Calculated properties

tetragonal Ir3 Pd1 Y4 (space group P4/mmm) was studied in LDA, where its formation energy equals -0.85 eV/atom.
Within AM05, Nb2AsP (space group Pmc21) is found to have a formation energy of -0.78 eV/atom.
α-cristobalite SiO$_2$ (space group P4$_1$2$_1$2) was studied in PBEsol+D3, where its formation energy equals -2.76 eV/atom. When it is measured, the formation enthalpy is -908.3 kJ/mol (298 K).
CsAsSTe (space group R3m) was studied in r²SCAN, where its formation energy equals -0.50 eV/atom.
cubic As1 Ba2 O6 Sc1 (space group Fm$\bar{3}$m) was studied in SevenNet-0 (machine-learned potential), where its formation energy equals -2.59 eV/atom.
MgZr2C (space group P63/mmc) was studied in revTPSS, where its formation energy equals -0.56 eV/atom.
Cs2HgGeCl6 (space group Fm-3m) was studied in optB88-vdW (remark: doubtful: it includes the strain energy of another functional's geometry), where its formation energy equals -1.51 eV/atom.
Within PBEsol, trigonal B1 C1 In2 Zr4 (space group P$\bar{3}$m1) is found to have a formation energy of -0.62 eV/atom.
Within mBEEF, cubic Na3 O4 V1 (space group P$\bar{4}$3m) is found to have a formation energy of -2.37 eV/atom. When Na3 O4 V1 (phase not stated) is measured, the formation enthalpy is -420 kcal/mol (298 K).
Zn2Pd3PtSi4 (space group C2) was studied in r²SCAN, where its formation energy equals -0.41 eV/atom.
monoclinic Nb2 Se5 (space group C2/m) was studied in LDA (remark: doubtful: it includes the strain energy of another functional's geometry), where its formation energy equals -0.36 eV/atom.
Within LDA, rhombohedral Mo2 Ta2 W3 (space group R$\bar{3}$m) is found to have a formation energy of -0.13 eV/atom.